Calculated properties

According to r2SCAN + spin-orbit coupling, HfPoSe4 (space group P2/m) has a band gap E_g including spin-orbit coupling (r2SCAN) of 0.75 eV. At the r2SCAN + spin-orbit coupling level, La2InRhO6 (space group P21/c) shows a band gap E_g including spin-orbit coupling (r2SCAN) of 1.66 eV. At the r2SCAN + spin-orbit coupling level, Rb2AgAlAs2 (space group Ibam) shows a band gap E_g including spin-orbit coupling (r2SCAN) of 1.13 eV. At the r2SCAN + spin-orbit coupling level, CuInZrS3 (space group P21/m) shows a band gap E_g including spin-orbit coupling (r2SCAN) of 0.67 eV. At the r2SCAN + spin-orbit coupling level, IrSbAs (space group P21/c) shows a band gap E_g including spin-orbit coupling (r2SCAN) of 0.25 eV. When IrSbAs (phase not stated) is measured, the band gap is 0.4 eV (ceramic, thermal gap, approximate, from data up to 800 K, resistivity vs temperature). At the r2SCAN + spin-orbit coupling level, C14H12F12I2N2 (space group P-1) shows a band gap E_g including spin-orbit coupling (r2SCAN) of 4.07 eV. According to r2SCAN + spin-orbit coupling, C10H6Cl2N2S2 (space group P-1) has a band gap E_g including spin-orbit coupling (r2SCAN) of 2.54 eV. At the r2SCAN + spin-orbit coupling level, La4Cu4O4Se3S (space group P4mm) shows a band gap E_g including spin-orbit coupling (r2SCAN) of 1.83 eV. At the r2SCAN + spin-orbit coupling level, Ba2ScPaS6 (space group P21/c) shows a band gap E_g including spin-orbit coupling (r2SCAN) of 1.92 eV. According to r2SCAN + spin-orbit coupling, AgICl2 (space group C2/m) has a band gap E_g including spin-orbit coupling (r2SCAN) of 0.92 eV. At the r2SCAN + spin-orbit coupling level, PbBrCl (space group R-3m) shows a band gap E_g including spin-orbit coupling (r2SCAN) of 2.45 eV. At the r2SCAN + spin-orbit coupling level, Ba(ClO4)2·3H2O (space group P63/m) shows a band gap E_g including spin-orbit coupling (r2SCAN) of 6.44 eV. According to r2SCAN + spin-orbit coupling, BaSbF7 (space group P21/c) has a band gap E_g including spin-orbit coupling (r2SCAN) of 3.82 eV. At the r2SCAN + spin-orbit coupling level, Cs2HI (space group R-3m) shows a band gap E_g including spin-orbit coupling (r2SCAN) of 3.35 eV. According to r2SCAN + spin-orbit coupling, In2TeSe2 (space group C2/m) has a band gap E_g including spin-orbit coupling (r2SCAN) of 0.67 eV. According to r2SCAN + spin-orbit coupling, LiCl·H2O (space group Cmcm) has a band gap E_g including spin-orbit coupling (r2SCAN) of 6.15 eV. According to r2SCAN + spin-orbit coupling, FrTl4F5 (space group C2/m) has a band gap E_g including spin-orbit coupling (r2SCAN) of 3.20 eV. At the r2SCAN + spin-orbit coupling level, Li3AtBr2 (space group Cc) shows a band gap E_g including spin-orbit coupling (r2SCAN) of 3.70 eV. At the r2SCAN + spin-orbit coupling level, BiCoSe (space group P213) shows a band gap E_g including spin-orbit coupling (r2SCAN) of 0.28 eV. At the r2SCAN + spin-orbit coupling level, α′H-Ca2SiO4 (space group Pnma) shows a band gap E_g including spin-orbit coupling (r2SCAN) of 5.21 eV. According to r2SCAN + spin-orbit coupling, K2SrGeO4 (space group I-4) has a band gap E_g including spin-orbit coupling (r2SCAN) of 3.70 eV. At the r2SCAN + spin-orbit coupling level, ZnSnP14 (space group Pnma) shows a band gap E_g including spin-orbit coupling (r2SCAN) of 1.43 eV. Experimentally, it has a band gap of 1.6 eV. According to r2SCAN + spin-orbit coupling, RbH5 (space group C2/m) has a band gap E_g including spin-orbit coupling (r2SCAN) of 2.71 eV. At the r2SCAN + spin-orbit coupling level, BaZr(AsO4)2 (space group P-3) shows a band gap E_g including spin-orbit coupling (r2SCAN) of 4.83 eV. At the r2SCAN + spin-orbit coupling level, SiO2 (space group C222) shows a band gap E_g including spin-orbit coupling (r2SCAN) of 6.55 eV. In experiments on SiO2 (quartz, P3121), the band gap is 9.0 eV (approximate). At the r2SCAN + spin-orbit coupling level, SBr4 (space group Ama2) shows a band gap E_g including spin-orbit coupling (r2SCAN) of 1.94 eV. According to r2SCAN + spin-orbit coupling, κ-Ga2O3 has a band gap E_g including spin-orbit coupling (r2SCAN) of 3.16 eV. In experiments on it, the band gap is 4.9 eV (κ). According to r2SCAN + spin-orbit coupling, BaBOF3 (space group P21/c) has a band gap E_g including spin-orbit coupling (r2SCAN) of 8.00 eV. At the r2SCAN + spin-orbit coupling level, Ti3SnO8 (space group Immm) shows a band gap E_g including spin-orbit coupling (r2SCAN) of 2.21 eV. At the r2SCAN + spin-orbit coupling level, adolfpateraite (KUO2(SO4)(OH)·H2O) shows a band gap E_g including spin-orbit coupling (r2SCAN) of 2.31 eV. According to r2SCAN + spin-orbit coupling, TaNb2O7F (space group Cmmm) has a band gap E_g including spin-orbit coupling (r2SCAN) of 2.26 eV. According to r2SCAN + spin-orbit coupling, Ca(NH3)(H5BN)2 (space group P21/c) has a band gap E_g including spin-orbit coupling (r2SCAN) of 5.09 eV.